Calculated properties

Formula	Space group	System	lab value	Method	Computed energy band gap [eV]
tetragonal HfTiZnCu	P4mm	-	-	HSE06	0.00
tetragonal AlBAs2	P-4m2	-1.5% biaxial strain parallel to (001)	-	HSE06	1.06
rhombohedral NaRhO2	R3m	-	NaRhO2 (R-3m): band gap = 1.8 eV (298 K, UV-vis diffuse reflectance)	DD-r2SCANH	3.15
NaCaP	F-43m	-	-	r2SCANh	2.69
monoclinic MgZn3SSe3	Cm	-	-	LDA	1.36
RuPt2AgAl2	P-4m2	-	-	LDA	0.00
orthorhombic LuScSe2BrCl	Pmm2	keeping the LuScS2BrCl lattice	-	DD-RSH-CAM	3.01
monoclinic Gd2O3	C2/m	keeping the In2O3 lattice	unstrained Gd2O3 (Ia-3): band gap = 5.4 eV (at an unstated temperature)	HSE06	5.04
monoclinic K2LiTlI4	P2/m	-	-	HSE06	3.93
AlCu	I41/amd	-	AlCu (C2/m): band gap = 0 eV (metallic, no gap)	PBEsol	0.00
Cd3Sc3P3SeS2	Cm	-	-	HSE06	2.84
tetragonal SrCoSi6	P4/mmm	-	-	HSE06	0.00